First-principles data

1. ThMn2AlGe (I4mm), double counting: fixed, kelvin: 600: PBEsol+DMFT at 600 K with a fixed double counting magnetic ions' share of the states at the poorer edge of the gap by DMFT, taken as 0 if there is no gap or a wide band sets it 0.0 %
2. vanadium sesquioxide (Pbcn): r²SCAN+U (remark: the magnetic order is undecided) net moment 0.80 μB per atom
3. AsNaSn (P63mc): DFT-r2SCAN calculated least direct gap 1.08 eV [experiment: smallest direct gap = 0.76 eV (powder, diffuse reflectance)]
4. Cl2S8VW4 (P3m1): r²SCAN+rVV10 energy above competing phases 70 meV/atom, cohesive energy 5.40 eV/atom
5. Au2SnBr2F4 (Fmmm): r²SCAN+rVV10 net moment 0.00 μB per atom
6. BaMn2O5Sm (P4/mmm): DFT-HSE06 energy of formation -2.60 eV per atom
7. AuLuPbSe3 (C2/m): rev-vdW-DF2 volume 26.9 Å³ per atom
8. H4HfNi3 (Pmn21): DFT-r2SCAN volume 7.6 Å³ per atom
9. Ca3Mn2N2F4 (R-3m): DFT-r2SCAN net moment 0.00 μB per atom
10. RuSm3 (Pnma): DFT-PBE energy of formation -0.22 eV per atom
11. OsP2ReTh (I-4m2): DFT-r2SCAN energy of formation -0.78 eV per atom
12. GaSbTeZn (Pmm2): r²SCAN+rVV10 net moment 0.00 μB per atom
13. AuIn6Pd2Rh2 (P4/mmm): DFT-PBE density 10.15 g/cm³, cohesive energy 3.59 eV/atom, states at Fermi level 0.47 per eV per atom
14. CrW2O6 (P42/mnm): r²SCAN+U density 8.63 g/cm³
15. Rb2Sn2O3 (R-3m): DFT-PBE calculated least direct gap 1.24 eV
16. BiLi3Se3 (P63): DFT-PBE calculated band gap 2.31 eV